Computed values

crystal & space group & system & measured & functional & remark & result \\
\hline
C$_7$H$_7$N$_5$O$_2$S & P$\bar{1}$, triclinic & at 3 GPa & C7H7N5O2S (P-1): a = 7.04, b = 7.171, c = 10.367 Å (single crystal, 296 K, single-crystal X-ray diffraction, on the paper's own axes) & r2SCAN+D3(BJ) & - & lattice parameter a 6.478 Å; length of lattice vector b 6.907 Å; unit-cell edge length c 9.670 Å; theoretical density 1.889 g/cm3; mean nearest-neighbour distance 1.166 Å; minimum first-shell distance around H 1.009 Å \\
TiCr2S6 & C2/m & +0.75% uniaxial strain along [010] & - & rVV10 & - & longest S bond length in the first coordination shell 2.435 Å; mean ε$_{trans}$ -0.216 % \\
Ge5Si4C & Imm2 & at 10 GPa & - & GGA-PBEsol & - & mean atomic volume 17 Å3/atom \\
wurtzite GaP & P63mc & - & GaP (P63mc): band gap = 2.19 eV (nanostructure, film, 10 K, photoluminescence excitation) & HSE & - & computed electronic band gap 2.2 eV \\
Sc$_3$B$_2$N$_5$ & I$\bar{4}$m2, tetragonal & - & - & vdW-DF & doubtful: it includes the strain energy of another functional's geometry & E$_{form}$ -1.2 eV atom⁻¹ \\
V2Si5C7 & R3m & - & - & r²SCAN & - & net magnetic moment μ 0.1 μB/atom \\
Ti$_7$Fe$_4$Co$_2$ & C2/m, monoclinic & at 6 GPa & - & GGA-PBEsol & - & net magnetic moment μ 0.2 μB/atom \\
CsZnP & P$\bar{6}$m2, hexagonal & - & - & LDA & doubtful & electron effective mass m* 0.34 mₑ \\
Hf$_2$Ti$_4$PdSb & Pm, monoclinic & - & - & r²SCAN & - & lattice parameter a 5.242 Å; length of lattice vector b 5.222 Å; unit-cell edge length c 5.290 Å; theoretical density 8.906 g/cm3; mean nearest-neighbour distance 2.634 Å; conventional unit-cell parameter β 90.14 degrees \\
SiCl2F3At & Cmce & at 0.5 GPa & - & HSE06+D3 & doubtful: the cell isn't fully relaxed & electron effective mass m* 1.19 mₑ \\
PtAuSe$_2$ & P2/m, monoclinic & - & - & MACE-MPA-0 (machine-learned potential) & - & mean atomic volume 23 Å3/atom \\
Ca2MnBiO6 & C2/m & -2.4% uniaxial strain along [010], other dimensions held & - & r²SCAN & - & computed electronic band gap 0.0 eV \\